(100) CuS2 surface (space group C2/m, #12) / r2SCAN+rVV10 / surface energy σ: 0.37 J/m²
Cu3CdSbS5 (space group Pmn21) / r2SCAN+rVV10 / E_f: -0.38 eV/atom
LaTiBi (space group P4/nmm), (111) surface / DFT (r2SCAN) / work function: 3.30 eV
HI2O5F (space group P1, #1) / r2SCAN+rVV10 / net spin moment: 0.00 μB per atom
Sc2O3 (space group R-3c, #167), NSP calculation / DFT (r2SCAN) / computed energy band gap: 4.75 eV; vs observed: Sc2O3 (Ia-3): band gap = 6.3 eV
Ga2SiO5 (space group P-1) / DFT (r2SCAN) / D_calc: 5.12 g/cm3 / energy relative to the most stable decomposition products: 25 meV atom⁻¹ / cohesive energy of the solid: 5.48 eV/atom
Zr3Mo2Co2Si2 (space group Amm2, #38) / DFT (r2SCAN) / net spin moment: 0.00 μB per atom
Mg3NbO5 (space group P-1, #2) / DFT (r2SCAN) / D_calc: 4.19 g/cm3 / energy relative to the most stable decomposition products: 116 meV atom⁻¹ / cohesive energy of the solid: 5.69 eV/atom
Ga2HfO3 (space group P21/c, #14) / DFT (r2SCAN) / V/N: 14.0 Å^3/atom
SrTi2H6 (space group P-1, #2) / DFT (r2SCAN) / E_f: -0.53 eV/atom
CdAl2SnAs4 (space group I-42m) / r2SCAN+rVV10 / net spin moment: 0.00 μB per atom
Hf3V2C2 (space group I4/mmm) / DFT (PBEsol) / V/N: 14.3 Å^3/atom
Co2RhSb3 (space group P63/mmc, #194) / DFT (PBEsol) / D_calc: 9.51 g/cm3 / density of states at the Fermi energy: 0.55 per eV per atom
NiAs-type MnO / hybrid DFT (HSE06) / V/N: 10.9 Å^3/atom; vs observed: MnO (Fm-3m): volume = 10.99 Å³/atom (diffraction)
CdGaBiSe (space group R3m) / r2SCAN+D4 / V/N: 30.0 Å^3/atom
V2NiCu (space group Ama2, #40) / DFT (r2SCAN) / net spin moment: 0.33 μB per atom